At the PET-OMAD-S (machine-learned potential) level, ordered ZnS0.4Se0.6 (space group I-4m2, No. 119) (biaxially strained by +0.5% in the (100) plane) shows a total energy per atom referenced to zero strain of 0.417 meV/atom and an average of the two in-plane principal stresses (tension taken as positive) of 0.632 GPa. At the r²SCAN level, TiMn4Fe3O12 (space group Im-3, No. 204) shows a total magnetic moment per atom of 1.30 μB/atom. According to LDA, a sheet of TiSSe (+3% biaxial strain in its plane) has a total energy per atom referenced to zero strain of 13.35 meV/atom and a mean normal membrane stress (tension positive) of 2.291 N/m. According to MACE-MPA-0 (machine-learned potential), ZnBeSeTe (space group P3m1, No. 156) has an E_f of -0.58 eV atom⁻¹. According to PBE+D3(BJ), ordered W0.5Mo0.5Se2 (space group P-6m2, No. 187) (biaxially strained by +1% in the (0001) plane) (remark: without LO-TO splitting) has a maximum zone-center phonon frequency (no LO-TO splitting) of 346 cm^-1. According to PBEsol, Pd2MnNiO4 (space group C2/m) (remark: doubtful: it includes the strain energy of another functional's geometry) has an E_f of -0.96 eV atom⁻¹. At the PET-MAD-S 1.6 (machine-learned potential) level, LaSc2F9 (space group Cmmm, No. 65) shows a minimum optical phonon frequency ω_min at the Γ point (imaginary modes negative) of -148.3 cm^-1. Experiment gives CoSi2 (Fm-3m) a Young's modulus of 160 GPa, a C11 of 225 GPa (single crystal, 298 K, ultrasonic), a C12 of 138 GPa (single crystal, 298 K, ultrasonic) and a C44 of 84 GPa (single crystal, 298 K, ultrasonic). At the GFN1-xTB (tight binding) level, fluorite-type cobalt disilicide (space group Fm-3m, No. 225) shows a G_VRH of 43.76 GPa, a polycrystalline Young's modulus (Hill) of 121.1 GPa, a single-crystal elastic constant C11 of 217.0 GPa, a single-crystal elastic constant C12 of 151.4 GPa and a single-crystal elastic constant C44 of 53.06 GPa. At the PBE level, BiIn2GaSe6 (space group R3, No. 146) (shear strain of +1.8% between the [11-20] and [0001] directions) (remark: doubtful: the k-points may have missed a band edge, or a crossing of bands) shows a direction-averaged hole mass mh (harmonic mean) of 0.565 mₑ. At the PBE level, Sr3CrN3 (space group P63/m) (+3% uniaxial strain along [1-100], other dimensions held) shows an average nearest-neighbor distance of 2.135 angstrom, a shortest center-to-vertex distance in the Cr coordination polyhedron of 1.724 angstrom and a longest center-to-vertex distance in the Cr coordination polyhedron of 1.729 angstrom. Measurements on SrTiO3 (Pm-3m) find an electron mass of 1.5 mₑ (a cyclotron mass, at a low temperature, by quantum oscillations, on electron-doped single crystals). According to r²SCAN, cubic strontium titanate has a CBM effective mass of 0.59 mₑ. At the PBEsol level, manganese carbonate (MnCO3) (space group R-3c, No. 167) (keeping the ZnCO3 lattice) shows a calculated electronic band gap of 1.17 eV.